Calculated properties

tetragonal LaOCl (P4/nmm) by HSE06@PBE => calculated smallest direct gap 6.388 eV
ilmenite CdSnO$_{3}$ (R$\bar{3}$), (0001) plane strained biaxially by -1.5%, remaining dimensions unchanged by HSE06@PBE => calculated smallest direct gap 2.926 eV [measured: unstrained CdSnO3 (ilmenite, R-3): band gap 3.07 eV]
rhombohedral ordered Ge$_{0.125}$Si$_{0.875}$ (R3m), under biaxial strain of -3% in the (0001) plane by WC (remark: doubtful: the gap is so narrow that the bands may be crossed or inverted) => calculated smallest direct gap 1.494 eV
W2SSe3 (P3m1) by GFN1-xTB (tight binding) => calculated smallest direct gap 1.633 eV
tetragonal ordered Zr$_{0.5}$Hf$_{0.5}$O$_{2}$ (P$\bar{4}$m2), under biaxial strain of +1% in the (001) plane by AM05 => calculated smallest direct gap 4.147 eV
tetragonal CaMnAsBi (I4/mmm), under biaxial strain of +3% in the (001) plane by HSE03 (remark: doubtful: the step to a band edge, which was taken from another method's bands, may not hold here) => calculated smallest direct gap 0.457 eV
Sc2InAlN4 (R3m), +1.5% biaxial strain in the (0001) plane by GGA-PBEsol => calculated smallest direct gap 1.650 eV
spinel MgGa2O4 (Fd-3m), at 6 GPa by HSE06@PBE => calculated smallest direct gap 5.297 eV
vacancy-ordered double perovskite Rb$_{2}$SnBr$_{6}$ (Fm$\bar{3}$m), under biaxial strain of -1.5% in the (001) plane by GGA-PBEsol => calculated smallest direct gap 0.992 eV
SiO2 (I41/amd) by PBE0 => calculated smallest direct gap 9.688 eV [measured: SiO2 (P42/mnm): optical gap 8.75 eV (single crystal, 290 K, optical absorption threshold)]
orthorhombic SnO (Cmc2$_{1}$) by HSE06@PBE => calculated smallest direct gap 2.394 eV [measured: SnO (P4/nmm): smallest direct gap 2.27 eV]
orthorhombic KCuZrS$_{3}$ (Cmcm) by TPSS => calculated smallest direct gap 0.705 eV [measured: band gap 1.4 eV (powder, diffuse reflectance)]
hexagonal ordered W$_{0.75}$Mo$_{0.25}$Te$_{2}$ (P$\bar{6}$m2), ε_[11$\bar{2}$0] = +2.4%, uniaxial by LDA => calculated smallest direct gap 0.814 eV
tetragonal Cu$_{2}$CN$_{2}$ (I4/mmm), (100) plane strained biaxially by -2.25%, remaining dimensions unchanged by r²SCAN => calculated smallest direct gap 1.459 eV
monoclinic Lu$_{2}$TaNbO$_{8}$ (C2) by GGA-PBEsol => calculated smallest direct gap 3.763 eV
SnGeSe2 (Pm) by PBEsol0 (remark: doubtful: the step to a band edge, which was taken from another method's bands, may not hold here) => calculated smallest direct gap 0.971 eV
SrLaGaO4 (I4mm), -0.75% biaxial strain in the (110) plane by HSE06@PBE => calculated smallest direct gap 5.429 eV
rhombohedral LiCoOSe (R3m) by PBE+U => calculated smallest direct gap 1.863 eV
tetragonal HfGeO$_{4}$ (P$\bar{4}$m2) by HSE06@PBE => calculated smallest direct gap 2.403 eV
cubic perovskite YAlO$_{3}$ by GGA-PBE => calculated smallest direct gap 3.445 eV
orthorhombic Al$_{8}$AsPSb$_{6}$ (Amm2), strained +3.6% in shear between [001] and [100] by HSE => calculated smallest direct gap 1.400 eV
BaSrCaMgSi2O8 (P3m1) by HSE06@PBE => calculated smallest direct gap 6.475 eV
tetragonal MgAl$_{2}$HfO$_{6}$ (P4/mmm), at 6 GPa by GGA-PBEsol => calculated smallest direct gap 2.996 eV
tetragonal BaAl$_{2}$HfO$_{6}$ (P4/mmm) by HSE06@PBE => calculated smallest direct gap 4.371 eV
8H-SiC (P63mc), -1.5% biaxial strain in the (10-10) plane by HSE06@PBE => calculated smallest direct gap 3.841 eV [measured: unstrained SiC (cubic, F-43m): smallest direct gap 6.0 eV (300 K)]
rhombohedral InAlPAs (R3m) by B3PW91 => calculated smallest direct gap 2.356 eV
hexagonal Si$_{3}$N$_{4}$ (P6$_{3}$/m), at 20 GPa by PBEsol+D3(BJ) => calculated smallest direct gap 4.520 eV [measured: Si3N4 (γ, spinel, Fd-3m) at ambient pressure: band gap 5.05 eV]
monoclinic ordered Ga$_{0.625}$Al$_{0.375}$N (Cm) by RPBE => calculated smallest direct gap 2.659 eV
cubic SrTiO3 (Pm-3m), -2% biaxial strain in the (001) plane by GW (G0W0 from LDA) => calculated smallest direct gap 3.858 eV [measured: unstrained SrTiO3 (cubic perovskite, Pm-3m): smallest direct gap 3.77 eV (single crystal, 300 K, spectroscopic ellipsometry)]
monoclinic ordered SnS$_{1.75}$Se$_{0.25}$ (Pm), ε_[100] = -3%, uniaxial by PBE+D3(BJ) => calculated smallest direct gap 0.695 eV
tetragonal ordered Mo$_{0.5}$W$_{0.5}$O$_{3}$ (P4mm) by HSE06@PBE => calculated smallest direct gap 1.820 eV
Zn2SeS (P63mc) by GGA-PBEsol => calculated smallest direct gap 1.450 eV